DFT results

hexagonal Cd2Na (P63/mmc, No. 194), at a pressure of 6 GPa by GGA-PBE => a-axis length 4.905 Å, c-axis lattice parameter 5.893 Å, density ρ 6.703 g/cm³, mean nearest-neighbour distance 2.870 Å, ⟨d_NN⟩ (Na site, 11-fold coordination) 3.049 Å
tetragonal NiCu2Zn (P4/mmm, No. 123), ε_biax = +1.6% in the (001) plane by GGA-PBEsol => a-axis length 3.598 Å, c-axis lattice parameter 3.575 Å, density ρ 9.012 g/cm³, mean nearest-neighbour distance 2.536 Å, shortest bond length from Ni to its first coordination sphere 2.536 Å, longest Ni–neighbour distance in the first coordination sphere 2.544 Å; vs experimental value: unstrained NiCu2Zn (P4/mmm): a = 3.635, c = 3.635 Å (diffraction)
monoclinic ScGa2AlO6 (Cm, No. 8), ε_biax = -0.75% in the (100) plane by GGA-PBE => a-axis length 11.43 Å, b-axis length 3.038 Å, c-axis lattice parameter 6.405 Å, density ρ 4.777 g/cm³, mean nearest-neighbour distance 1.911 Å, shortest bond length from Ga to its first coordination sphere 1.854 Å
Ca3Mn2O7 (Cmc21), +3% uniaxial strain along [001] by r2SCAN meta-GGA => a-axis length 19.24 Å, b-axis length 5.201 Å, c-axis lattice parameter 5.411 Å, density ρ 4.196 g/cm³, mean nearest-neighbour distance 2.002 Å, shortest bond length from Mn to its first coordination sphere 1.885 Å; vs experimental value: Ca3Mn2O7 (Ruddlesden-Popper n=2, polar orthorhombic A2_1am, Cmc21): a = 5.242, b = 5.24, c = 19.354 Å (ceramic, 207 K, A2_1am setting, powder XRD, on the paper's own axes)
tetragonal ordered Cd0.5Hg0.5Te (P-4m2, No. 115), at a pressure of 4 GPa by GGA-PBEsol => a-axis length 4.488 Å, c-axis lattice parameter 6.314 Å, density ρ 7.418 g/cm³, mean nearest-neighbour distance 2.741 Å, shortest bond length from Hg to its first coordination sphere 2.749 Å, longest Hg–neighbour distance in the first coordination sphere 2.749 Å
MgZn3O4 (Cm), at 5 GPa by GGA-PBEsol => a-axis length 11.66 Å, b-axis length 3.223 Å, c-axis lattice parameter 5.548 Å, density ρ 5.149 g/cm³, mean nearest-neighbour distance 1.947 Å, shortest bond length from Zn to its first coordination sphere 1.946 Å
tetragonal Rb5Mn2FeO6 (I-42d, No. 122) by PBE+U => a-axis length 8.898 Å, c-axis lattice parameter 15.01 Å
tetragonal Sc2Ru3Ni3C2 (P-4m2, No. 115) by GGA-PBE => a-axis length 3.972 Å, c-axis lattice parameter 7.986 Å, density ρ 7.817 g/cm³, mean nearest-neighbour distance 2.137 Å, shortest bond length from Ru to its first coordination sphere 1.988 Å, longest Ru–neighbour distance in the first coordination sphere 2.082 Å